Computed values

* tetragonal platinum(II) oxide: TASK theoretical band gap 0.00 eV; vs experimental value: PtO (phase not stated): band gap 1.3 eV (anodic passive film on the metal)
* R-phase bismuth ferrite, -1% uniaxial strain parallel to [0001]: PBEsol+DMFT theoretical band gap 3.06 eV
* TaPt3 in P4/mmm: AM05 theoretical band gap 0.00 eV
* Ba₂YAg₅S₆ in No. 12: GGA-PBEsol theoretical band gap 1.09 eV
* YZrNb₂Ge₂ in No. 99: HSE theoretical band gap 0.00 eV
* Ag₂HgGeS₃Te in No. 8, +1.5% isotropic strain within the (001) plane: r2SCAN0 (remark: doubtful) theoretical band gap 1.69 eV
* AuSi in No. 71: HSE theoretical band gap 0.00 eV
* ordered LiMg₀.₅Zn₀.₅Bi in No. 115, at the lattice parameters of Li₂MgZnSb₂: HSE theoretical band gap 0.66 eV
* digallium pentatelluride in No. 87: HSE theoretical band gap 1.64 eV; vs experimental value: Ga2Te5 (I4/m): smallest direct gap 1.36 eV (film, optical absorption corrected for scattering)
* MgZrO3 in R32: GGA-PBEsol theoretical band gap 3.44 eV
* palladium diantimonide in No. 58, -1.2% uniaxial strain parallel to [010]: HSE theoretical band gap 0.00 eV; vs experimental value: unstrained PdSb2 (Pa-3): band gap 0 eV (a metal, no gap)
* Sr₂MgBi₂ in No. 36: r2SCAN0 theoretical band gap 1.88 eV
* CaSn₂ in No. 11: GGA-PBEsol theoretical band gap 0.00 eV
* copper(I) sulfide in No. 12: r2SCAN+D3(BJ) (remark: doubtful: so small a gap may close between the k-points) theoretical band gap 0.03 eV; vs experimental value: Cu2S (chalcocite, orthorhombic): band gap 1.2 eV (direct)
* AlSiCN in No. 156, -0.8% uniaxial strain parallel to [112̄0]: HSE theoretical band gap 4.42 eV
* MoRuNi₂ in No. 12: r²SCAN theoretical band gap 0.00 eV